Simulation summary

CaYCo2Al (space group Imm2) by HSE06 (remark: doubtful: it relaxed to a cell whose proportions differ from the given one's by over 8%) => bulk modulus 79 GPa
rhombohedral Al5NAs2Bi2 (space group R3m, #160), on the lattice of Al5NAs2Sb2 by HSE06 => density of states within about 0.2 eV of the Fermi level 0.116 states/eV per atom
tetragonal Ti8AsP3Sb4 (space group I4/mmm, #139) by HSE06 => computed band gap 0.0 eV
Fe2Pd3Ni3 (space group Pm) by LAK => magnetic moment 1.2 μB per atom
NbMn8Ni3 (space group P3m1) by LDA (remark: doubtful: it includes the strain energy of another functional's geometry) => formation energy 0.0 eV per atom
hexagonal InAs (space group P63/mmc, #194) by SevenNet-l3i5 (machine-learned potential) => elastic constant C44 5.75 GPa, Poisson's ratio (Hill average) 0.432, longitudinal speed of sound in a polycrystal 3.281 km/s, transverse speed of sound in a polycrystal 1.137 km/s, elastic Debye temperature 132.8 K; vs expt.: InAs (F-43m): Poisson's ratio 0.282 (isotropic average of measured elastic constants), longitudinal speed of sound 4.35 km/s, transverse speed of sound 2.35 km/s; InAs (cubic, F-43m): Debye temperature 248 K (300 K)
Ag2ZrWO6 (space group R3) by PBEsol => volume 13 Å³ per atom
Zn3STe2 (space group P3m1) by GAM => elastic Debye temperature 228.9 K
Ca2PdAu3Ga2 (space group P3m1) by PBEsol => lowest optical phonon at the zone centre (negative if imaginary) 55.42 cm⁻¹
monoclinic AuCl3 (space group P21/c, #14), at 2 GPa by rev-vdW-DF2 => computed smallest direct gap 1.111 eV
tetragonal V3MoC4 (space group P4/mmm, #123) by r2SCAN => density 6.612 g/cm³, mean distance to the nearest neighbour 2.056 Å, lattice constant a 2.981 Å, lattice constant c 8.388 Å, mean distance from the Mo site to its 6 nearest neighbours 2.123 Å
MoCoSi (space group P4/nmm) by HSE06 => formation energy -0.2 eV per atom